Simulation summary

At the HISS level, the (001) surface of Ca2PN3 (space group Cmce) (5.6 Å film) shows an electron affinity of 1.41 eV.

At the PBEsol level, indium incorporated on the silicon sublattice (In_Si) (next to 3 C and 1 Ge) in trigonal SnSi3C2Ge2 (space group P3m1, no. 156) (substituted fraction x = 1/12) shows a density of states within about 0.4 eV of the Fermi level of 0.088 states/eV per atom.

According to r2SCAN+D3(BJ), trigonal GaAlTeSe (space group P3m1, no. 156) has a computed widest gap near the Fermi level of 1.018 eV and a computed gap between filled and empty levels of 1.018 eV.

At the r2SCAN level, monoclinic SnPO3F (space group P21/c, no. 14) (remark: doubtful: it includes the strain energy of another functional's geometry) shows an energy of formation of -2.24 eV per atom.

According to rVV10, silver incorporated on the ruthenium sublattice (Ag_Ru) in tetragonal Ru2Al3 (space group I4/mmm, no. 139) (substituted fraction x = 1/10) (remark: doubtful: it includes the strain energy of another functional's geometry) has a substitution energy of 1.59 eV.

At the LDA level, a neutral silicon-on-germanium antisite (Si_Ge) in monoclinic GeSi5 (space group P2/c, no. 13) (48-atom supercell, Ge-rich conditions) (remark: doubtful: it includes the strain energy of another functional's geometry) shows a defect formation energy of -0.01 eV.

At the PBEsol level, Bi substituting for Si in Co2HfSi2 (space group I4/mmm) (25% Bi) shows a density of states within about 0.4 eV of the Fermi level of 0.712 states/eV per atom, a spin polarisation near the Fermi level of 1.81 %, a net spin moment of the cell of 0.217 μB and a largest spin moment on one atom of 0.054 μB.

At the HSE06 level, orthorhombic MnRe5Cd2Ge4 (space group Cmmm, no. 65) (remark: not the ground state) shows an energy of formation of 0.32 eV per atom.

According to HSE06, the (110) surface of La2YCu3O6 (space group C2/m) (7.2 Å film) has a computed smallest direct gap of 3.676 eV.

At the HSE06 level, potassium incorporated on the strontium sublattice (K_Sr) in brownmillerite Sr2In2O5 (doped with 25% potassium) (remark: doubtful: the moment doesn't fit the electron count, so bands are partly filled on this k-mesh) shows a computed widest gap near the Fermi level of 1.998 eV, a computed gap between filled and empty levels of 0.000 eV, a net spin moment of the cell of 0.500 μB and a largest spin moment on one atom of 0.151 μB.

At the r2SCAN level, tetragonal BaRh2P2 (space group I4/mmm, no. 139) shows a lattice constant a of 3.938 Å and a lattice constant c of 12.79 Å. Experimentally, BaRh2P2 (I4/mmm) has a = 3.939, c = 12.576 Å (ThCr2Si2-type tetragonal, ceramic, 300 K, powder XRD).

At the LDA level, a (001) film of Sc2NiAl4Si2 (about 9 Å thick (on the ordered crystal's own axes), with Mg for the outermost Sc) (remark: doubtful) shows a density of states within about 0.2 eV of the Fermi level of 0.288 states/eV per atom.

At the PBEsol level, the (100) face of monoclinic Pd2Te2SeS (space group P21, no. 4) (6.1 Å thick film) shows a surface energy of 0.25 J/m².

According to PBEsol, a neutral H vacancy (site 1 of 2) in Li3H3N2 (space group Pm) (32-atom cell) has a net spin moment of the cell of 1 μB and a largest spin moment on one atom of 0.544 μB.

At the PET-OMat-S (machine-learned potential) level, orthorhombic TiV5CrMo (space group Immm, no. 71) shows a volume of 13.8 Å³ per atom.

According to PBEsol, tetragonal CrPd5P (space group P4/mmm, no. 123) has a lattice constant a of 3.872 Å and a lattice constant c of 6.751 Å.